DFT results

gamma-TiAl (space group P4/mmm), -3% uniaxial strain along [001] by PBEsol => density of states within about 0.2 eV of the Fermi energy 0.895 states/eV per atom, mean Fermi speed 3.694 10⁵ m/s, E_strain 4.283 meV per atom, uniaxial stress σ (positive in tension) -2.825 GPa
TiRuNiAl (space group P4mm) by LDA => density of states within about 0.2 eV of the Fermi energy 0.363 states/eV per atom, mean Fermi speed 3.767 10⁵ m/s
ordered Rb₀.₅Li₀.₅Cl (space group P4/nmm), uniaxial strain ∥ [001]: +2.4% by PBEsol => E_strain 1.423 meV per atom, uniaxial stress σ (positive in tension) 0.816 GPa
GaO (space group Immm), ε_biax = +4.5% in the (001) plane by GFN1-xTB (tight binding) (remark: doubtful: it relaxed to a cell whose proportions differ from the given one's by over 8%) => V/N 15.5 A^3/atom
WMo₂STe₂Se₃ (space group Cm) by r2SCAN+rVV10 => V/N 22.1 A^3/atom
HP1-SiS₂ by HSE06+D3 => V/N 23.9 A^3/atom; vs experimental value: SiS2 (I-42d): volume = 21.34 Å³/atom (diffraction)
ReB₃ (space group R-3m) by r2SCAN+SOC => calculated E_gap 0.00 eV
Ga₅In₂As₄Sb₃ (space group R3m) by HSE12s => V/N 27.0 A^3/atom
Mg₃HgS₂SeTe (space group Cm) by r2SCAN (remark: doubtful) => m_h* (harmonic average over directions) 0.685 m0
Sc₃SiC (space group Pm-3m) by SevenNet-0 (machine-learned potential) => V/N 17.0 A^3/atom
MgZr₃N (space group Pmmm) by PBEsol (remark: without LO-TO splitting) => maximum zone-center phonon frequency (no LO-TO splitting) 584 cm⁻¹
Cs₂OsO₂F₄ (space group C2/m), uniaxial strain ∥ [001]: +2.4% by PBEsol (remark: doubtful) => ε_s 9.0
BaSrCuGe (space group R3m) by HISS => V/N 36.9 A^3/atom
TaZr₂ (space group P6/mmm) by RPA@PBEsol (remark: doubtful: it includes the strain energy of another functional's geometry) => formation energy from the elements 0.17 eV/atom
K₂TaSCl₅ (space group I4mm) by r2SCAN => D_calc 3.170 g/cm³, mean nearest-neighbour distance 2.611 angstrom, lattice constant a 6.892 angstrom, c lattice constant 10.33 angstrom, average K-site bond length (12 nearest neighbors) 3.518 angstrom
Ti₂Zn₂C (space group R-3m) by HSE06 => density of states within about 0.2 eV of the Fermi energy 0.329 states/eV per atom
1T-TiS₂ by rVV10 => density of states within about 0.2 eV of the Fermi energy 0.144 states/eV per atom
Hf₃Fe₂Ni (space group P4/mmm) by r2SCAN => softest optical mode frequency at q = 0 (negative if unstable) 68.53 cm⁻¹
In₅SnSb₃Te (space group P1), uniaxial strain ∥ [010]: -2.4% by r2SCAN => softest optical mode frequency at q = 0 (negative if unstable) 46.65 cm⁻¹
CoPt₂Al₄ (space group R-3m), ε_biax = -1.2% in the (0001) plane by PBEsol+DMFT => largest lasting magnetic moment of any d shell in the paramagnetic regime 0.064 μ_B, maximum equal-time d-shell moment 1.347 μ_B, mass enhancement factor 1.120
CdHg2S2Se (space group R3m) by Stillinger-Weber (force field) => softest optical mode frequency at q = 0 (negative if unstable) 47.41 cm⁻¹
AgCu₂ (space group I4/mcm) by PBEsol => calculated E_gap 0.00 eV
BeZnS₂ (space group Pmc2₁) by SG4 (remark: without LO-TO splitting) => maximum zone-center phonon frequency (no LO-TO splitting) 588 cm⁻¹
InAl₃P₃Sb (space group P3m1) by SevenNet-0 (machine-learned potential) => stiffness matrix element C44 21.26 GPa, polycrystalline Poisson's ratio ν (Hill average) 0.325, H_V (empirical estimate) 3.885 GPa, polycrystalline longitudinal sound velocity 5.294 km s⁻¹, polycrystalline shear wave velocity 2.698 km s⁻¹, θ_D from elastic constants 311.6 K
Au₃TaTe₄ (space group P-43m) by TPSSh => calculated E_gap 1.74 eV
PtZnC₄N₄ (space group P4₂/mcm) by N12-SX => calculated E_gap 5.34 eV
BaLuO6Br (space group P312), at 3 GPa by LDA => V/N 14.5 A^3/atom
MnCo₃ (space group Pm-3m) by HSE06 => softest optical mode frequency at q = 0 (negative if unstable) 209.2 cm⁻¹
MgNi₃Sc₄ (space group Im-3m) by TPSS => density of states within about 0.4 eV of the Fermi energy 0.706 states/eV per atom
Be2Hg2STe3 (space group Pmm2), -1% biaxial strain in the (001) plane by PBEsol (remark: without LO-TO splitting) => maximum zone-center phonon frequency (no LO-TO splitting) 493 cm⁻¹
AgZnSn (space group F-43m) by PBEsol => stiffness matrix element C44 18.08 GPa, ħω_p (directional average) 7.785 eV, directionally averaged resistivity–mean free path product 9.922 10⁻¹⁶ Ω m², polycrystalline Poisson's ratio ν (Hill average) 0.425, polycrystalline longitudinal sound velocity 3.326 km s⁻¹, polycrystalline shear wave velocity 1.199 km s⁻¹
Cs₃K₃Br₂ClI₃ (space group Cm) by PET-OMAD-S (machine-learned potential) => formation energy from the elements -1.75 eV/atom